First-principles data

Ga2InP3 (space group #119); DFT (PBE); hole mass (harmonic mean over directions) 0.190 m_e
MgPb2S3 (space group Pmn21); LAK (remark: doubtful); hole mass (harmonic mean over directions) 0.392 m_e
Al2BN3 (space group #156), at 8 GPa; vdW-DF-cx; hole mass (harmonic mean over directions) 0.837 m_e
ZrGePbO6 (space group #3); LAK (remark: doubtful); hole mass (harmonic mean over directions) 5.514 m_e
CrCdO4 (space group #141); DFT (PBEsol); hole mass (harmonic mean over directions) 2.808 m_e
Ga4TeSe3 (space group P3m1); DFT-LDA; hole mass (harmonic mean over directions) 0.145 m_e; shear modulus (Hill average) 17.90 GPa; Young's modulus (Hill average) 45.03 GPa; elastic constant C11 95.17 GPa; elastic constant C12 25.10 GPa; elastic constant C13 10.65 GPa
GaAgSeS (space group #24), -2% equibiaxial strain in (001); DFT-LDA; hole mass (harmonic mean over directions) 0.225 m_e; energy relative to the unstrained cell 3.906 meV/atom; mean in-plane stress, positive in tension -1.433 GPa
wurtzite CdTe; DFT (PBE); hole mass (harmonic mean over directions) 0.166 m_e [lab value: CdTe (F-43m): hole mass = 0.72 mₑ (of the heavy hole)]
GeHfO4 (space group #164), P3m1 ordered phase, 38% dissimilar pairs; DFT (PBE) (remark: doubtful); hole mass (harmonic mean over directions) 3.354 m_e
TiLi2O3 (space group #15); DFT (PBE) (remark: doubtful); hole mass (harmonic mean over directions) 1.131 m_e
Al2Ga3InN6 (space group #6), +1% [010] uniaxial strain; DFT (PBEsol) (remark: doubtful); hole mass (harmonic mean over directions) 0.515 m_e
perovskite ZnKF3 (space group #221), +2% [001] uniaxial strain, lateral dimensions fixed; PBE+D3 (remark: doubtful); hole mass (harmonic mean over directions) 1.125 m_e
nitratine (NaNO3), +0.5% [11-20] uniaxial strain; r2SCAN meta-GGA (remark: doubtful); hole mass (harmonic mean over directions) 6.846 m_e
SiGe5N8 (space group R-3m); r2SCAN meta-GGA; hole mass (harmonic mean over directions) 0.771 m_e
anti-CdCl2-type Cs2O (space group #166), -1.5% equibiaxial strain in (0001); DFT (PBEsol); hole mass (harmonic mean over directions) 2.274 m_e; energy relative to the unstrained cell 1.542 meV/atom; mean in-plane stress, positive in tension -0.453 GPa
AlB2N2P (space group #156); revPBE; hole mass (harmonic mean over directions) 0.376 m_e
TaAlPb2O6 (space group #123), -0.5% equibiaxial strain in (001); r2SCAN meta-GGA; hole mass (harmonic mean over directions) 0.518 m_e; energy relative to the unstrained cell 0.904 meV/atom; mean in-plane stress, positive in tension -1.968 GPa
Sn2BiTaO6 (space group R-3); LAK; hole mass (harmonic mean over directions) 0.605 m_e
GeSi4 (space group #12), +3% [010] uniaxial strain, lateral dimensions fixed; DFT (PBE); hole mass (harmonic mean over directions) 0.188 m_e; energy relative to the unstrained cell 9.491 meV/atom; uniaxial stress, positive in tension 4.752 GPa
WO3 (space group #63), shear strain of +4.5% between the [001] and [100] directions; DFT-LDA (remark: doubtful); hole mass (harmonic mean over directions) 1.529 m_e
TaAlO4 (space group #12), (001) in-plane biaxial strain of -3%, no out-of-plane cell relaxation; DFT (PBE); hole mass (harmonic mean over directions) 2.352 m_e
GeSi2O6 (space group #5), (001) in-plane biaxial strain of -4.5%, no out-of-plane cell relaxation; PBE+D3 (remark: doubtful); hole mass (harmonic mean over directions) 2.529 m_e
Ti3HfO8 (space group #21), +2.4% [010] uniaxial strain, lateral dimensions fixed; DFT (PBE) (remark: doubtful); hole mass (harmonic mean over directions) 2.894 m_e
double perovskite WZnSr2O6 (space group #14), +1.5% [010] uniaxial strain; GLLB-SC (remark: doubtful); hole mass (harmonic mean over directions) 0.950 m_e
ScPtSb (space group F-43m), on the lattice of ScNiSb; DFT (PBEsol); hole mass (harmonic mean over directions) 0.306 m_e; shear modulus (Hill average) 75.26 GPa; Young's modulus (Hill average) 203.3 GPa; elastic constant C11 309.7 GPa; elastic constant C12 184.7 GPa
Hf2PbSiO8 (space group #6); r2SCAN meta-GGA; hole mass (harmonic mean over directions) 2.076 m_e
AlBiO3 (space group #12); DFT (PBE); hole mass (harmonic mean over directions) 0.828 m_e
NbTa3O10 (space group #6); DFT-LDA (remark: doubtful); hole mass (harmonic mean over directions) 4.950 m_e
Pb3ZrTi2O9 (space group Cmmm); DFT-LDA; hole mass (harmonic mean over directions) 0.448 m_e
GaAlP2 (space group P3m1); GLLB-SC; hole mass (harmonic mean over directions) 0.344 m_e
BiKO2 (space group #99); PBE+D3(BJ) (remark: doubtful); hole mass (harmonic mean over directions) 1.369 m_e
AlBN2 (space group P-3m1), at 0.5 GPa; PBE+D3(BJ); hole mass (harmonic mean over directions) 2.571 m_e